DFT results

Cu2VS4 (P-42m), sheet, 1 layer / MGGAC / work function 6.45 eV
PrAgPb (P63mc), (10-10) surface, 8.4 Å film / PBEsol+SOC (remark: not the ground state) / magnetic moment 0.76 μ_B/atom
BaCa2Au2 (Cmc21), Rb substituting for Ba, 1 in 6 / DFT-r2SCAN / density of states N(E) averaged over approximately EF ± 0.4 eV 0.647 states/eV per atom
monoclinic C₂CsO₂ (C2/m), neutral Hᵢ defect, vs. pure elements, 40 atoms/cell / revTPSS (remark: doubtful: it includes the strain energy of another functional's geometry) / defect formation energy 1.86 eV
monoclinic Ga₄In₈P₇Sb₅ (C2) / DFT-PBEsol / V/N 27.0 Å³/atom
(101̄0)-oriented trigonal Pt₃Sc₂Sn surface (P3̄m1), 8.0 Å slab / DFT-r2SCAN / theoretical band gap Eg 0.00 eV
(100)-oriented tetragonal CCr₂La₂Si₂ surface (I4/mmm), 9.9 Å slab / DFT-r2SCAN (remark: doubtful) / magnetic moment 0.53 μ_B/atom
AlGaPSb (Pm) / DFT-PBEsol / longitudinal sound speed in the polycrystalline material 5.116 km/s / aggregate shear-wave velocity VS 2.868 km/s / Debye temperature ΘD from the average sound velocity 328.5 K
orthorhombic AgAl₂MgSr (Imm2), neutral V_Sr defect, 25-atom host supercell / rev-vdW-DF2 / density of states N(E) averaged over approximately EF ± 0.4 eV 0.493 states/eV per atom
triclinic Ba₂SSe₃ (P1), N_S defect, dopant: N, 25% / DFT-PBEsol / total spin moment ms of the cell 1 Bohr magnetons / maximum site-projected spin moment 0.474 Bohr magnetons
4H-ZnS (P63mc), C substituting for S (site 1 of 2), 1 in 16 / DFT-PBEsol (remark: doubtful) / total spin moment ms of the cell 0.177 Bohr magnetons / maximum site-projected spin moment 0.054 Bohr magnetons
monoclinic CdHg₂S₃ (Cc), P_S defect (site 3 of 3), sublattice concentration 1/18 / DFT-HSE06 / theoretical largest gap near EF 0.810 eV / theoretical E_LUMO − E_HOMO 0.000 eV
monoclinic Al₂In₂SSe₃ (Pm) / r²SCAN+D3(BJ) / hole effective mass mh* harmonically averaged over directions 0.421 m₀ / G_VRH 16.99 GPa / modulus of elasticity (Hill average) 42.53 GPa / VRH Poisson's ratio 0.251
spinel Cr₂Se₄Zn / DFT-HSE06 / theoretical band gap Eg 1.07 eV; vs expt.: optical gap = 1.28 eV (at room temperature, by optical measurement, on a single crystal)
rhombohedral CsLaSTe (R3m), neutral V_Cs defect, vs. pure elements, 28 atoms/cell / N12 / defect formation energy 2.29 eV
tetragonal CrMnTa₂V₂ (P4mm) / DFT-r2SCAN / V/N 14.0 Å³/atom
Rb2AgCrCl6 (R-3), S substituting for Cl, 1 in 18 / DFT-r2SCAN (remark: doubtful) / unit cell dimension a 7.089 Å / length of lattice vector c 17.57 Å / average distance from the dopant site to its 2 nearest neighbors 2.337 Å / ΔV/V (per-atom volumes) 0.082 %
(112̄0)-oriented rhombohedral CsLaTe₂ surface (R3̄m), 11.7 Å slab / DFT-PBEsol / EA 2.72 eV
CaMgPt2Al (I-4m2), (100) surface, 10.2 Å film / rev-vdW-DF2 / work function 3.89 eV
monoclinic Mo₃S₂Se₂Te₂ (Cm) / DFT (LDA) / ΔHf -0.66 eV/atom
monoclinic Ca₃O₈SrZn₄ (Pm) / DFT-HSE06 (remark: doubtful: it includes the strain energy of another functional's geometry) / mixing enthalpy with respect to Pnma SrZnO₂ and Pnma CaZnO₂ 10.22 meV per atom
trigonal HfPt₂S₃Se₃ (P3m1), Br_S defect (site 1 of 3), sublattice concentration 1/12 / r²SCAN+D3(BJ) / unit cell dimension a 3.650 Å / length of lattice vector c 16.70 Å / average distance from the dopant site to its 3 nearest neighbors 2.644 Å / ΔV/V (per-atom volumes) 2.016 %
hexagonal Hf₆InPb (P6̄m2) / DFT-PBEsol / aggregate shear-wave velocity VS 1.812 km/s / Debye temperature ΘD from the average sound velocity 218.5 K
GaS (R-3m), V substituting for S, 25% V / r²SCAN+D3(BJ)-ATM (remark: doubtful: the moment doesn't fit the electron count, so bands are partly filled on this k-mesh) / total spin moment ms of the cell 1.889 Bohr magnetons / maximum site-projected spin moment 1.735 Bohr magnetons
(100)-oriented tetragonal O₂Pr₂Te surface (I4/mmm), 7.9 Å slab / DFT-PBEsol / density of states N(E) averaged over approximately EF ± 0.2 eV 2.586 states/eV per atom / spin polarisation near the Fermi level 100 % / maximum site-projected spin moment 1.844 Bohr magnetons
(010)-oriented orthorhombic GeMoZr surface (Pnma), 5.3 Å slab / DFT-PBEsol / surface energy 2.54 J/m2
(010)-oriented orthorhombic BiISe surface (Pnma), 6.3 Å slab / r²SCAN+D3(BJ) / theoretical band gap Eg 1.64 eV; vs expt.: bulk BiISe (Pnma): optical gap = 1.32 eV (light polarised E perpendicular to c)
Ta3Pd7Au2 (I4/mmm), neutral Au-on-Pd antisite (next to 2 Au, 6 Pd and 4 Ta), 24-atom cell / DFT-HSE06 / density of states N(E) averaged over approximately EF ± 0.4 eV 0.405 states/eV per atom
MoPd7 (I4/mmm), (100) surface, 5.8 Å film / r²SCAN+SOC / density of states N(E) averaged over approximately EF ± 0.2 eV 1.101 states/eV per atom
Nb2Si (I4/mcm) / DFT-r2SCAN / unit cell dimension a 6.185 Å / length of lattice vector c 5.113 Å / crystal density 7.264 g cm⁻³ / nearest-neighbor distance averaged over all atoms 2.614 Å / shortest interatomic distance d_min 2.557 Å
BaRh2GaAs (I4mm), Sn substituting for Ga, 1 in 5 / MS0 (remark: doubtful: it includes the strain energy of another functional's geometry) / substitution energy E_sub 0.39 eV
cubic AlFe₃ (Fm3̄m), Cr_Al defect, sublattice concentration 1/8 / PBEsol+DMFT / largest persistent d-electron local moment in the paramagnet 2.396 Bohr magnetons / max. d-shell μ_inst 2.663 Bohr magnetons